Rb<sub>2</sub>SiH<sub>5</sub>F (space group I4mm); AM05; Hill shear modulus: 9.34 GPa; aggregate Young's modulus Y (VRH): 23.67 GPa; elastic modulus C<sub>11</sub>: 33.81 GPa; elastic modulus C<sub>12</sub>: 10.42 GPa; elastic modulus C<sub>13</sub>: 9.77 GPa
Rh<sub>7</sub>Al (space group Fm-3m); PET-MAD-S 1.6 (machine-learned potential); Hill shear modulus: 134.1 GPa; aggregate Young's modulus Y (VRH): 338.4 GPa; elastic modulus C<sub>11</sub>: 365.1 GPa; elastic modulus C<sub>12</sub>: 173.0 GPa; elastic modulus C<sub>44</sub>: 167.6 GPa; Hill-averaged Poisson ratio: 0.262
Cu<sub>7</sub>Pb (space group Fm-3m); GFN1-xTB (tight binding); Hill shear modulus: 18.90 GPa; aggregate Young's modulus Y (VRH): 52.23 GPa; elastic modulus C<sub>11</sub>: 88.46 GPa; elastic modulus C<sub>12</sub>: 66.11 GPa; elastic modulus C<sub>44</sub>: 26.89 GPa; Hill-averaged Poisson ratio: 0.382
ZrTa<sub>3</sub>Zn<sub>2</sub> (space group Fmm2); PET-OMAD-S (machine-learned potential); Hill shear modulus: 71.81 GPa; aggregate Young's modulus Y (VRH): 187.4 GPa; Hill-averaged Poisson ratio: 0.305; longitudinal acoustic velocity (polycrystalline average): 4.511 km s⁻¹; transverse elastic wave velocity in the polycrystal: 2.390 km s⁻¹; Debye temperature Θ<sub>D</sub> from the average sound velocity: 310.3 K
NaSnAs (space group P6<sub>3</sub>mc); PET-MAD-S 1.6 (machine-learned potential); Hill shear modulus: 20.99 GPa; aggregate Young's modulus Y (VRH): 51.95 GPa; elastic modulus C<sub>11</sub>: 74.06 GPa; elastic modulus C<sub>12</sub>: 19.65 GPa; elastic modulus C<sub>13</sub>: 20.54 GPa; elastic modulus C<sub>33</sub>: 39.58 GPa
Pb<sub>2</sub>SnS<sub>2</sub>Te (space group P-3m1); PET-OMAD-S (machine-learned potential); Hill shear modulus: 26.20 GPa; aggregate Young's modulus Y (VRH): 67.17 GPa; elastic modulus C<sub>11</sub>: 84.94 GPa; elastic modulus C<sub>12</sub>: 28.69 GPa; elastic modulus C<sub>13</sub>: 41.26 GPa; elastic modulus C<sub>33</sub>: 69.37 GPa
zinc selenide; Stillinger-Weber (force field); Hill shear modulus: 26.91 GPa; aggregate Young's modulus Y (VRH): 70.61 GPa; elastic modulus C<sub>11</sub>: 92.64 GPa; elastic modulus C<sub>12</sub>: 47.45 GPa; elastic modulus C<sub>44</sub>: 30.25 GPa; Hill-averaged Poisson ratio: 0.312 [observed: shear modulus = 29.1 GPa, Young's modulus = 67 GPa (polycrystal, standard CVD), C11 = 85.9 GPa (zinc blende), C12 = 48.8 GPa (298 K), C44 = 44.1 GPa (cubic ZnS structure), Poisson's ratio = 0.28 (zinc blende)]
CdMg<sub>5</sub>S<sub>6</sub> (space group P3m1); PET-OMat-S (machine-learned potential); Hill shear modulus: 19.14 GPa; aggregate Young's modulus Y (VRH): 51.43 GPa; elastic modulus C<sub>11</sub>: 85.90 GPa; elastic modulus C<sub>12</sub>: 41.88 GPa; elastic modulus C<sub>13</sub>: 36.32 GPa; elastic modulus C<sub>33</sub>: 91.47 GPa
Rh<sub>2</sub>Ni<sub>4</sub>In<sub>7</sub>Sn (space group Pm); PET-OMat-S (machine-learned potential); Hill shear modulus: 22.86 GPa; aggregate Young's modulus Y (VRH): 63.10 GPa; Hill-averaged Poisson ratio: 0.380; longitudinal acoustic velocity (polycrystalline average): 3.784 km s⁻¹; transverse elastic wave velocity in the polycrystal: 1.664 km s⁻¹; Debye temperature Θ<sub>D</sub> from the average sound velocity: 207.5 K
ordered Hf<sub>0.5</sub>Ti<sub>0.5</sub>As<sub>0.5</sub>Sb<sub>0.5</sub> (space group P6<sub>3</sub>mc); PET-MAD-S 1.6 (machine-learned potential); Hill shear modulus: 53.46 GPa; aggregate Young's modulus Y (VRH): 135.4 GPa; elastic modulus C<sub>11</sub>: 139.9 GPa; elastic modulus C<sub>12</sub>: 54.19 GPa; elastic modulus C<sub>13</sub>: 86.29 GPa; elastic modulus C<sub>33</sub>: 148.0 GPa
Pd<sub>5</sub>AuIn<sub>4</sub> (space group Immm); MACE-MPA-0 (machine-learned potential); Hill shear modulus: 25.52 GPa; aggregate Young's modulus Y (VRH): 69.98 GPa; Hill-averaged Poisson ratio: 0.371; longitudinal acoustic velocity (polycrystalline average): 3.527 km s⁻¹; transverse elastic wave velocity in the polycrystal: 1.597 km s⁻¹; Debye temperature Θ<sub>D</sub> from the average sound velocity: 198.4 K
Ir<sub>2</sub>HgGa (space group P4<sub>2</sub>/mmc); PET-OMAD-S (machine-learned potential); Hill shear modulus: 63.30 GPa; aggregate Young's modulus Y (VRH): 172.4 GPa; maximum zone-centre vibrational frequency of the computational cell: 246.1 1/cm; relative energy E<sub>rel</sub> (reference: Fm-3m ordering): -67.40 meV/atom; Hill-averaged Poisson ratio: 0.362; longitudinal acoustic velocity (polycrystalline average): 4.056 km s⁻¹
V2Ag5 (space group I4/mmm); MACE-MPA-0 (machine-learned potential) (remark: doubtful: it relaxed to a cell whose proportions differ from the given one's by over 8%); Hill shear modulus: 20.19 GPa; aggregate Young's modulus Y (VRH): 56.27 GPa; elastic modulus C<sub>11</sub>: 136.3 GPa; elastic modulus C<sub>12</sub>: 45.39 GPa; elastic modulus C<sub>13</sub>: 82.86 GPa; elastic modulus C<sub>33</sub>: 98.91 GPa
KVN<sub>2</sub> (space group Fd-3m); LDA; Hill shear modulus: 28.86 GPa; aggregate Young's modulus Y (VRH): 80.04 GPa; elastic modulus C<sub>11</sub>: 137.9 GPa; elastic modulus C<sub>12</sub>: 108.0 GPa; elastic modulus C<sub>44</sub>: 44.66 GPa
Fe<sub>2</sub>Pt<sub>3</sub>Ni<sub>2</sub> (space group Cm); PET-OMat-S (machine-learned potential); Hill shear modulus: 75.82 GPa; aggregate Young's modulus Y (VRH): 187.4 GPa; Hill-averaged Poisson ratio: 0.235; longitudinal acoustic velocity (polycrystalline average): 3.900 km s⁻¹; transverse elastic wave velocity in the polycrystal: 2.294 km s⁻¹; Debye temperature Θ<sub>D</sub> from the average sound velocity: 318.6 K
Ba<sub>2</sub>BiBr (space group R-3m); SevenNet-l3i5 (machine-learned potential); Hill shear modulus: 7.40 GPa; aggregate Young's modulus Y (VRH): 19.72 GPa; elastic modulus C<sub>11</sub>: 37.51 GPa; elastic modulus C<sub>12</sub>: 16.05 GPa; elastic modulus C<sub>13</sub>: 16.95 GPa; elastic modulus C<sub>33</sub>: 17.99 GPa